Computed values

| Compound | Space group | Method | Volume [Å³ per atom] | observed |
|---|---|---|---|---|
| Pr10Sb3Te3 | P-62m | r2SCAN+rVV10 | 30.9 | - |
| Ni7Si | Fm-3m | r2SCAN meta-GGA | 10.5 | - |
| AlB4Cr3 | Pmmm | r2SCAN meta-GGA | 8.7 | volume = 8.83 Å³/atom (diffraction) |
| K2PbO3 | Cmc21 | r2SCANh | 18.4 | K2PbO3 (P63/mcm): volume = 15.87 Å³/atom (diffraction) |
| Ca2O8Zr3 | C2/m | HSE06 hybrid DFT | 14.3 | - |
| CuFSSr | P4/nmm | HSE06 hybrid DFT | 17.0 | volume = 16.94 Å³/atom (diffraction) |
| spiroffite (Mn2O8Te3) | - | r2SCAN meta-GGA | 15.7 | volume = 15.67 Å³/atom (diffraction) |
| Zr2Pd3Cd | P4/mmm | r2SCAN meta-GGA | 18.2 | - |